Q: What does r2SCAN give for the cesium potassium rhodium fluoride CsKRhF6 (P3m1, no. 156) (+3% shear strain between [0001] and [1-100])?
A: The calculated band gap is 0.41 eV.

Q: What does PET-MAD-S 1.6 (machine-learned potential) give for ordered CdS0.4Se0.6 (I4/mmm, no. 139)?
A: The volume is 21.8 Å³ per atom.

Q: What does r2SCAN give for Ba2HgAsBi (Cmc2_1, no. 36)?
A: The lattice constant a is 4.839 Å, the lattice constant b is 17.58 Å, the lattice constant c is 8.492 Å, the density is 6.981 g/cm³ and the mean distance to the nearest neighbour is 3.057 Å.

Task: estimate the PET-OMat-S (machine-learned potential) result for CsKCu2C4 (P4/mmm) (+0.5% biaxial strain in the (001) plane).
Answer: volume 26.7 Å³ per atom

Task: estimate the SCAN+rVV10 result for intermetallic Ir4HgAl3 (P4/mmm, no. 123).
Answer: volume 14.0 Å³ per atom

Task: estimate the TM result for Pb6SnS3Se4 (Cm, no. 8) (remark: doubtful: it includes the strain energy of another functional's geometry).
Answer: formation energy -0.55 eV per atom

Task: estimate the PET-MAD-S 1.6 (machine-learned potential) result for In2Al2SbAs3 (Cmmm).
Answer: lowest optical phonon at the zone centre (negative if imaginary) -89.44 cm⁻¹

Task: estimate the LAK result for Cs2HfBr5I (I4mm) (+1% biaxial strain in the (110) plane) (remark: doubtful).
Answer: mean electron effective mass 1.61 electron masses

Task: estimate the r2SCAN+D3(BJ) result for C8H4N2Se2 (P2_1/c, no. 14) (on the lattice of C8H4N2S2) (remark: doubtful).
Answer: mean electron effective mass 5.91 electron masses

Q: What does sX-LDA give for the lithium lanthanum oxide LiLaO2 (R-3m, no. 166)?
A: The volume is 13.4 Å³ per atom.

Q: What does r2SCAN give for Pb4SnSe2Te3 (R-3m, no. 166)?
A: The volume is 32.2 Å³ per atom.

Task: estimate the rVV10 result for rock-salt stannous telluride (-1.6% uniaxial strain along [001]).
Answer: volume 33.1 Å³ per atom
In experiments on unstrained SnTe (Fm-3m), the volume is 31.45 Å³/atom (diffraction).

Q: What does HSE06 give for ScAsS4 (I-4) (remark: doubtful: it relaxed to a cell whose proportions differ from the given one's by over 8%)?
A: The elastic Debye temperature is 140.5 K.

Task: estimate the HSE06 result for ordered Ge0.5Si0.5O2 (Cmmm, no. 65).
Answer: elastic Debye temperature 949.2 K

Q: What does optPBE-vdW give for the cobalt palladium platinum germanide CoPdPt6Ge4 (Pm, no. 6)?
A: The volume is 15.7 Å³ per atom.

Q: What does r2SCAN+rVV10 give for ordered Zr0.8Ti0.2N (R-3m, no. 166)?
A: The density of states within about 0.2 eV of the Fermi level is 0.356 states/eV per atom.

Task: estimate the r2SCAN result for the strontium lithium arsenide SrLiAs (P6_3/mmc, no. 194).
Answer: hole mass (harmonic mean over directions) 0.285 m_e

Task: estimate the LAK result for cubic titanium(II) hydride (+2% uniaxial strain along [110], other dimensions held).
Answer: density of states within about 0.2 eV of the Fermi level 0.540 states/eV per atom, mean Fermi velocity 1.973 10⁵ m/s, energy relative to the unstrained cell -0.054 meV/atom and uniaxial stress, positive in tension 1.637 GPa

Task: estimate the TM result for the sodium gallium phosphide NaGaP (C2/m, no. 12) (remark: doubtful: it includes the strain energy of another functional's geometry).
Answer: formation energy -0.38 eV per atom

Q: What does r2SCAN give for ordered TaReS0.5Te3.5 (P3m1, no. 156) (on the lattice of V2Re2STe7)?
A: The density of states within about 0.4 eV of the Fermi level is 0.493 states/eV per atom, the spin polarisation near the Fermi level is 14.92 % and the largest spin moment on one atom is 0.799 μB.

Q: What does LDA give for the mercury aluminum bromide HgAlBr4 (P-1, no. 2) (remark: doubtful: it includes the strain energy of another functional's geometry)?
A: The formation energy is -1.15 eV per atom.

Q: What does PET-OMat-S (machine-learned potential) give for the zirconium platinum nickel silicide Zr2PtNiSi4 (Pm, no. 6) (+1.5% biaxial strain in the (100) plane)?
A: The volume is 16.3 Å³ per atom.

Q: What does PBEsol+DMFT give for dicobalt boride (Co2B) (I4/mcm, no. 140)?
A: The largest lasting moment of a d shell in the paramagnet is 0.456 μB, the largest instantaneous moment of a d shell is 1.493 μB and the mass enhancement of the quasiparticles is 1.772.

Task: estimate the MS0 result for Al8SiCN4S2 (Amm2, no. 38).
Answer: density of states within about 0.4 eV of the Fermi level 0.098 states/eV per atom